optB88-vdW predicts that WPt in #123 has a volume of 15.6 Å³/atom. revPBE gives the (010) surface of TiNbSiGe in Cm (3.6 Å film) a density of states within about 0.2 eV of the Fermi level of 0.875 states/eV per atom. PBE predicts that a (010)-oriented NiCuAl<sub>2</sub> surface in #8 (slab thickness = 8.7 Å) has a work function of 4.37 eV. PBEsol predicts that YRu<sub>2</sub>Si<sub>2</sub> in #139 has a density of states within about 0.2 eV of the Fermi level of 0.507 states/eV per atom. vdW-DF-C09 gives the (001) surface of Ni2Cu3 in Immm (18.6 Å film) a surface energy of 2.53 J/m2. PBEsol gives a neutral Bi self-interstitial in Sr<sub>4</sub>Bi<sub>3</sub> in #220 (simulation box of 28 atoms) a largest shift of a host atom of 0.406 Å. MACE-MPA-0 (machine-learned potential) predicts that EuAl<sub>4</sub> in #139 has a volume of 20.9 Å³/atom. PBEsol gives Ti2RuAl in P4/mmm an elastic Debye temperature of 400.2 K. LDA gives Sc<sub>2</sub>AlGaO<sub>6</sub> in #146 an energy of formation of -3.30 eV/atom. HSE06@PBE predicts that a (110)-oriented rock-salt YN surface (slab thickness = 6.9 Å) has an ionization energy of 3.52 eV. PBE predicts that thortveitite-type In<sub>2</sub>Si<sub>2</sub>O<sub>7</sub> has a volume of 12.4 Å³/atom. Experimentally, it has a volume of 11.89 Å³/atom (300 K, diffraction). r²SCAN+rVV10 predicts that Al3InGa2P2Sb4 in C2 (remark: doubtful: it includes the strain energy of another functional's geometry) has an energy of formation of -0.29 eV/atom.